Simulation summary

HSEsol predicts that Na6Si3OS8 (#14) has a theoretical band gap of 4.6 eV. Experiment gives Na6Si3OS8 (monoclinic) a band gap of 3.57 eV. HSE06 hybrid DFT gives ilmenite-type sodium bismuthate(V) a theoretical band gap of 2.8 eV. When it is measured, the band gap is 2.53 eV. PBE0 predicts that ZnMn2O4 (I41/amd) has a theoretical band gap of 3.9 eV. When ZnMn2O4 (I41/amd) is measured, the band gap is 1.7 eV (spinel, p-type). HSEsol predicts that cubic spinel zinc gallate has a theoretical band gap of 4.5 eV. r²SCANh gives La10OSe14 (I41/acd) (on the r2SCAN+rVV10 structure) a theoretical band gap of 2.4 eV. G0W0 from PBE gives Na2CdGe2Se6 (#9) (on the r2SCAN+rVV10 structure) a theoretical band gap of 2.7 eV. PBE0 predicts that Pb3Bi(PO4)3 (Cc) has a theoretical band gap of 5.8 eV. B3LYP predicts that GdAlO3 perovskite (Pnma) has a theoretical band gap of 7.2 eV. Experimentally, it has an optical gap of 7.08 eV (host exciton energy). optB86b-vdW gives Ba4B11O20F (#36) a theoretical band gap of 5.0 eV. DD-RSH-CAM with spin-orbit coupling predicts that cadmium(II) chloride (#166) (on the r2SCAN+rVV10 structure) has a theoretical band gap of 6.6 eV. In experiments on it, the band gap is 6.4 eV (single crystal, near-normal-incidence reflectance). HSE06+D3 gives diyttrium carbide electride (#166) a theoretical band gap of 0.0 eV. In experiments on it, the band gap is 0 eV (metallic, no gap). DD-RSH-CAM predicts that jeppeite (K2Ti6O13) (C2/m) (on the r2SCAN structure) has a theoretical band gap of 5.8 eV. When it is measured, the band gap is 3.5 eV (powder).